Simulation summary

InPtRhSc, (100) film, about 11 Å thick | HSE06 | work function 3.93 eV
GaPt12Sn3 in P4/mmm, no. 123, neutral Sn antisite on the Pt site (site 2 of 5), 32-atom cell, from the pure elements | PBEsol | formation energy 2.44 eV
LaPdSn2 in Cmcm, (100) surface, 6.7 Å film | PBEsol | density of states within about 0.2 eV of the Fermi level 0.901 states/eV per atom
YSi2, (10-11) film, about 8 Å thick, with Ge for the outermost Si | PBEsol | work function 4.06 eV
BaSrCdAs2 in Cmc21, (100) surface, 4.5 Å film | HSE06 | electron affinity 1.53 eV
Co2Ni3 in I4/mmm, no. 139, (110) surface plane, 6.9 Å film | HSEsol (remark: doubtful: the run may have ended in a false, metastable or unconverged electronic or spin state) | density of states within about 0.2 eV of the Fermi level 0.151 states/eV per atom | spin polarisation near the Fermi level 10.90 % | largest spin moment on one atom 2.253 μB
Au2In2Bi in Cmc21, (100) surface, 8.6 Å film | HSE06 | calculated band gap 0.00 eV
stannite Cu2HgSe4Sn, Sn-site vanadium, 1 in 5 | LDA | net spin moment of the cell 0.926 μB | largest spin moment on one atom 1.442 μB
Au8Rh in I4/mmm, no. 139, (100) surface plane, 8.6 Å film | vdW-DF3-opt1 (remark: doubtful) | density of states within about 0.2 eV of the Fermi level 0.475 states/eV per atom
Mg6Ag5Sn in C2/m, neutral Ag vacancy (site 3 of 3), 24-atom cell, from the pure elements | PBEsol | formation energy 0.66 eV
Sc2PdSi2 in P4/mbm, (100) surface, 6.3 Å film | r²SCAN+D3(BJ) | calculated band gap 0.00 eV
Ag8Cu in R-3, no. 148, (0001) surface plane, 6.9 Å film | PBEsol (remark: doubtful) | work function 4.61 eV
pyrite-type O2Pb, Pb-site Sc, 1 in 8 | PBEsol | substitution energy -5.03 eV
CaO4S in I4_1/a, no. 88, Ca-site Sr, 1 in 8 | r²SCAN | calculated widest gap near the Fermi level 6.838 eV | calculated gap between filled and empty levels 6.838 eV
Sr3MgIn in Cmcm, (001) surface, 11.5 Å film | r²SCAN+SOC | work function 2.83 eV
D019 Co3Pt, (0001) surface plane, 4.1 Å film | HSEsol (remark: doubtful: it includes the strain energy of another functional's geometry) | surface energy 1.86 J/m²
Ga2Se2Te in I4_1md, no. 109, Te-site Bi, 1 in 6 | HSE06 | lattice constant a 7.374 Å | lattice constant c 10.87 Å | mean distance from the doped site to its 2 nearest neighbours 2.715 Å | change in volume per atom 0.117 %
B4RuW in P-6m2, no. 187, W-site vanadium, 1 in 4 | r²SCAN | density of states within about 0.4 eV of the Fermi level 0.323 states/eV per atom
Mg2Si in Pnma, no. 62, Mg-site Pb (12-fold site), 1 in 16 | r²SCAN+SOC (remark: doubtful: it includes the strain energy of another functional's geometry) | substitution energy 1.48 eV
N2Pd9Te16 in R3m, no. 160, far pair | TPSS | density of states within about 0.4 eV of the Fermi level 0.543 states/eV per atom
Zn2SiO4-V in Imma, As substituting for O (site 1 of 4), 1 in 16 | r²SCAN | net spin moment of the cell 1 μB | largest spin moment on one atom 0.379 μB
CoCuGe2Hf2 in P3m1, no. 156, (11-20) surface plane, 8.1 Å film | r²SCAN | work function 4.28 eV
ordered Al0.5Ga0.5BiV2O8 in P1, no. 1 | PBEsol | energy of mixing from GaBiV2O8 and AlBiV2O8 in the P-1 structure 0.541 meV/atom
ordered CdS0.6Se0.4 in C2, no. 5, neutral S vacancy defect (site 2 of 2), 30-atom cell | GW (G0W0@r²SCAN) | calculated widest gap near the Fermi level 2.409 eV | calculated gap between filled and empty levels 2.409 eV
MgNi4Sc in F-43m, no. 216, Ni-site Co, 1 in 16 | r²SCAN+rVV10 | density of states within about 0.4 eV of the Fermi level 0.747 states/eV per atom | spin polarisation near the Fermi level -21.39 % | net spin moment of the cell 3.562 μB | largest spin moment on one atom 1.720 μB
pyrite-type MgO2, (110) surface plane, 6.8 Å film | HISS | ionization potential 6.99 eV
2H-S2Ta, Ta-site Mo, 1 in 8 | TM (remark: doubtful: the cells may differ in a second way, such as a distortion that only some of them made, so their differences needn't come from the stated change) | density of states within about 0.4 eV of the Fermi level 0.583 states/eV per atom
Co6Cu in C2/m, no. 12, (001) surface plane, 7.3 Å film | HSE06 | density of states within about 0.2 eV of the Fermi level 0.231 states/eV per atom | spin polarisation near the Fermi level 2.02 % | largest spin moment on one atom 2.189 μB
V2W3C2N3 in P3m1 | HSE06 | density of states within about 0.4 eV of the Fermi level 0.153 states/eV per atom
FrNa2S4Sb in I-42m, no. 121, (100) surface plane, 7.3 Å film | HSE06 | calculated smallest direct gap 3.381 eV
GaS in R-3m | LDA | calculated widest gap near the Fermi level 1.381 eV | calculated gap between filled and empty levels 1.381 eV [lab value: GaS (3-layer polytype, R-3m): band gap = 2.55 eV (film, room-temperature photoluminescence)]
Sc3Ga in Pm-3m | PET-OMat-S (machine-learned potential) | volume 21.3 Å³ per atom